First-principles data

When cubic SnBaO$_{3}$ is calculated with GGA-PBEsol, the arithmetic mean of the Voigt and Reuss shear moduli is 97.00 GPa, the VRH-averaged elastic modulus E is 239.5 GPa, the C11 is 281.6 GPa, the C12 is 84.85 GPa and the C44 is 96.11 GPa. Measurements on it find a shear modulus of 99.9 GPa (cubic, ceramic, 298 K, about 95% dense) and a Young's modulus of 244 GPa (cubic, ceramic, 298 K, about 95% dense).
When a neutral Al vacancy ($\mathrm{V_{Al}}$) in rhombohedral AlFeLa$_{2}$O$_{6}$ (R$\bar{3}$) (supercell size: 40 atoms) is calculated with B3LYP (remark: not the ground state), the calculated gap between the highest occupied and lowest unoccupied levels is 2.717 eV, the net magnetic moment of the simulation cell (spin only) is 7 μ_B and the largest single-site spin moment (m$_{max}$) is 1.677 μ_B.
We ran PET-MAD-S 1.6 (machine-learned potential) on a (11$\bar{2}$0)-oriented surface of rhombohedral ordered PbS$_{0.6}$Te$_{0.4}$ (R$\bar{3}$m) (8.6 Å thick) and found that its surface energy is 0.25 J m⁻².
We ran PBE+D3(BJ) on monoclinic AlGa$_{5}$P$_{6}$ (Cm) (remark: doubtful: it includes the strain energy of another functional's geometry) and found that its heat of formation is -0.42 eV per atom.
We ran MACE-MPA-0 (machine-learned potential) on CuZnSe2 (R3m) and found that its arithmetic mean of the Voigt and Reuss shear moduli is 17.73 GPa, its VRH-averaged elastic modulus E is 48.04 GPa, its C11 is 89.33 GPa, its C12 is 42.46 GPa, its C13 is 36.22 GPa and its C33 is 88.84 GPa.
When the (001) surface of CdSnO3 (Pnma) (11.0 Å film) is calculated with GGA-PBEsol, the surface energy is 1.24 J m⁻².
When a sheet of BiSbTe3 (R3m) (2 layers) is calculated with PET-OMat-S+D3(BJ) (machine-learned potential), the cleaving energy is 0.40 J m⁻².
We ran PET-MAD-S 1.6+D3(BJ) (machine-learned potential) on orthorhombic ordered CdSe$_{0.8}$S$_{0.2}$ (F222) and found that its cell volume per atom is 27.6 Å³/atom.
We ran PET-OMat-S (machine-learned potential) on tetragonal Ga$_{3}$AlSr (I$\bar{4}$m2) and found that its heat of formation is -0.39 eV per atom.
When a substitutional Pb impurity at the Al site ($\mathrm{Pb_{Al}}$) (next to 3 As and 1 P) in rhombohedral ordered AlP$_{0.5}$As$_{0.5}$ (R3m) (biaxially strained by -1% in the (0001) plane ({111} in cubic notation), substituted fraction 1/14) is calculated with GGA-PBEsol (remark: doubtful), the net magnetic moment of the simulation cell (spin only) is 0.406 μ_B and the largest single-site spin moment (m$_{max}$) is 0.046 μ_B.
We ran r²SCAN on a (10$\bar{1}$0)-oriented surface of hexagonal ordered Si$_{0.5}$Sn$_{0.5}$ (P6$_{3}$mc) (slab thickness 3.7 Å, H-passivated) and found that its CBM depth below vacuum is 3.33 eV.
When C14 Fe$_{2}$Sc (P6$_{3}$/mmc) is calculated with GGA-PBEsol, the a is 4.824 Å and the lattice constant c is 7.922 Å. In experiments on it, a = 4.974, c = 8.135 Å (300 K, powder XRD).
When trigonal Ge$_{2}$Sc$_{2}$Se$_{5}$ (P$\bar{3}$m1) is calculated with rev-vdW-DF2, the cell volume per atom is 23.5 Å³/atom.
When the (010) surface of Ge2SiC3 (Cm) (6.4 Å film) is calculated with GGA-PBE, the nearest-neighbor distance averaged over all atoms is 1.717 Å, the film thickness measured between the outermost atomic centers is 5.560 Å and the shortest interatomic distance is 1.308 Å.
When neutral antisite Sn on the S sublattice ($\mathrm{Sn_{S}}$) (5-fold site) in orthorhombic SnPbS$_{2}$ (Amm2) (24-atom cell, chemical potentials of the pure elements) is calculated with r²SCAN+rVV10+SOC (remark: doubtful: it includes the strain energy of another functional's geometry), the E$_{form}$ is 2.73 eV.
We ran GGA-PBE on a substitutional Al impurity at the Si site ($\mathrm{Al_{Si}}$) (site 2 of 2) in trigonal MoSiC$_{2}$ (P3m1) (1 of 8 replaced) and found that its density of electronic states g(E) within roughly 0.4 eV on either side of the Fermi level is 0.424 states/eV per atom.